First-principles data

rock-salt LaS (Fm-3m)
functional: r²SCAN
bulk modulus: 85 GPa
experiment: bulk modulus = 89 GPa (powder, synchrotron X-ray diffraction in a diamond anvil cell)

CoAg2Sr2O2Se2 (I4/mmm)
functional: PBEsol
bulk modulus: 77 GPa

Fe-Ir compound Fe3Ir5 (P2/m)
functional: BEEF-vdW
density of states within about 0.4 eV of the Fermi level: 0.988 states/eV per atom
largest spin moment on one atom: 2.355 μB

Mg2ZnGeO4 (C2/m)
functional: r²SCAN
hole mass (harmonic mean over directions): 1.630 m_e
median energy of the optical transitions: 6.954 eV